compound  symmetry  case  method  remark  result  experiment
Ga$_{2}$AlAs$_{3}$(11-20)  P3m1, trigonal  slab thickness = 8.1 Å  LDA  -  ionization energy 5.21 eV  -
MnSb(10-10)  P6$_{3}$/mmc, hexagonal  slab thickness = 3.4 Å  vdW-DF2  -  net magnetization 1.72 μB/atom  -
CdZn$_{5}$Te$_{2}$SSe$_{3}$  Cm, monoclinic  -  Stillinger-Weber (force field)  -  aggregate shear-wave velocity V$_{S}$ 2.461 km/s; Debye temperature from elastic wave velocities 280.2 K  -
TiCrP  P-62m  -  WC  -  mean density of states in a window of roughly ±0.4 eV centred on E$_{F}$ 0.611 states/eV per atom  -
ordered InTe$_{0.5}$Se$_{0.5}$  P6$_{3}$mc, hexagonal  -  LDA  -  bulk modulus 27 GPa  -
ordered Ga$_{0.75}$Al$_{0.25}$N(11-20)  P3m1, trigonal  slab thickness = 7.9 Å  PBE0@PBE  -  computed minimum direct band gap 3.927 eV  Ga0.75Al0.25N (alloy, P63mc): band gap = 3.95 eV (film, 106 nm, 300 K, spectroscopic ellipsometry)
ordered W$_{0.5}$Mo$_{0.5}$B$_{2}$  R3m, rhombohedral  neutral W antisite on the Mo site (WMo), 24-atom host supercell  PBE  -  mean density of states in a window of roughly ±0.4 eV centred on E$_{F}$ 0.274 states/eV per atom  -
CuPt-type In$_{0.5}$Ga$_{0.5}$P  -  Mg-for-In substitution (MgIn), 14.3% Mg-doped  PBEsol  -  a 3.972 Å; c 19.80 Å; average distance from the impurity site to the 4 nearest atoms 2.474 Å; ΔV$_{atom}$/V$_{atom}$ -0.712 %  -
ordered Cs$_{1.5}$K$_{0.5}$AgBi  Pm, monoclinic  -  SevenNet-0 (machine-learned potential)  doubtful: it relaxed to a cell whose proportions differ from the given one's by over 8%  bulk modulus 11 GPa  -
Y$_{2}$Lu$_{2}$SO$_{5}$  C2, monoclinic  -  r2SCAN  -  ΔE$_{mix}$ vs. R32 YLuO$_{3}$ and R32 YLuS$_{3}$ 92.35 meV per atom  -
Hf$_{4}$PtCd  -  film with its surfaces parallel to the (100) planes, ~12 Å slab cut parallel to the {001} planes of the tetragonal parent structure  PBE  -  a 3.288 Å; unit-cell parameter b 6.564 Å; nearest-neighbor distance averaged over all atoms 2.833 Å; vertical height h between the lowest and highest atoms 9.577 Å  -
InS  Pnnm, orthorhombic  Sn-for-In substitution (SnIn), 1 out of 16  r2SCAN  doubtful  energy of substitution 1.17 eV  -
MgO$_{2}$(11-20)  R-3m, rhombohedral  slab thickness = 6.3 Å  PBEsol  -  nearest-neighbor distance averaged over all atoms 1.653 Å; extent of the slab's atomic coordinates along the surface normal 4.695 Å; minimum interatomic distance 1.472 Å  -
ordered AlAs$_{0.25}$Sb$_{0.75}$  P-43m, cubic  -  PET-OMat-S (machine-learned potential)  -  bulk modulus 52 GPa  -
HfNbAlC  P-3m1, trigonal  neutral Hf antisite on the Nb site (HfNb), 32-atom host supercell  r2SCAN+SOC  -  mean density of states in a window of roughly ±0.4 eV centred on E$_{F}$ 0.325 states/eV per atom  -
Ga5P4As  Cm  (010) surface, 3.9 Å film  PBE0@PBE  -  electron affinity 3.06 eV  -
Ta2NbVO10  Pm  -  PBEsol  -  ΔE$_{f}$ -2.61 eV atom⁻¹  -
ordered Ge$_{0.5}$Si$_{0.5}$O$_{2}$  C222$_{1}$, orthorhombic  neutral Ge self-interstitial ($\mathrm{Ge_{i}}$), 24-atom host supercell  PBEsol  -  computed largest energy gap near the Fermi level 2.394 eV; computed E$_{LUMO}$ − E$_{HOMO}$ 2.394 eV  -
ordered In$_{0.8}$Al$_{0.2}$P  Cm, monoclinic  neutral vacancy on the P sublattice (VP) (site 1 of 5), 30-atom host supercell  r2SCAN  -  mean outward relaxation of the nearest neighbours around the defect -0.274 Å; largest displacement magnitude among host-lattice atoms 0.478 Å  -
BiSbTe$_{3}$  C2/m, monoclinic  two-dimensional crystal, 1-layer slab  rev-vdW-DF2  doubtful: it includes the strain energy of another functional's geometry  ΔE$_{f}$ -0.10 eV atom⁻¹  -
Sn2Ge2S4TeSe3  -  sheet  PET-OMat-S (machine-learned potential)  -  ΔE$_{f}$ -0.18 eV atom⁻¹  -
ordered Ta$_{0.5}$Nb$_{0.5}$TeSe  -  two-dimensional crystal  PBEsol  -  computed VBM–CBM gap 0.00 eV  -
BiIr2NbS8  Pmn21  sheet, 2 layers  PBE+D3(BJ)  doubtful: the gap is so narrow that the bands may be crossed or inverted  computed minimum direct band gap 0.271 eV  -
Ti$_{4}$Ni$_{3}$PtSi$_{4}$  P-43m, cubic  -  PET-OMat-S (machine-learned potential)  -  V/N 15.1 Å³ per atom  -
Zr2Nb3CN4  Cm  neutral Nb-on-Zr antisite (next to 6 N), 30-atom cell  PBEsol  -  mean outward relaxation of the nearest neighbours around the defect 0.007 Å; largest displacement magnitude among host-lattice atoms 0.114 Å  -
Li$_{8}$SeS$_{3}$O$_{16}$  P1, triclinic  -  r2SCAN  -  ΔE$_{f}$ -1.93 eV atom⁻¹  -
Si$_{2}$CGe  R3m, rhombohedral  -  PBEsol  -  V/N 14.7 Å³ per atom  -
ordered Ga$_{0.5}$Al$_{0.5}$N(010)  Cm, monoclinic  slab thickness = 7.9 Å  HSE06@PBE  -  computed minimum direct band gap 3.507 eV  -
Cs2Mg2Br3I3  Pm  Te substituting for I (site 1 of 3), 16.7% Te  r2SCAN+D4  doubtful  net spin magnetisation per cell 0.333 μB; largest single-site spin moment (m$_{max}$) 0.160 μB  -
HfZrV2S3Se5  -  sheet  PBEsol  -  net magnetization 0.16 μB/atom  -
YCuZn2  Fm-3m  -  PW91  -  V/N 16.6 Å³ per atom  -
Ba$_{4}$TiSn$_{3}$O$_{12}$  Im-3m, cubic  -  PBEsol  -  m$_{e}$* 0.29 m0  -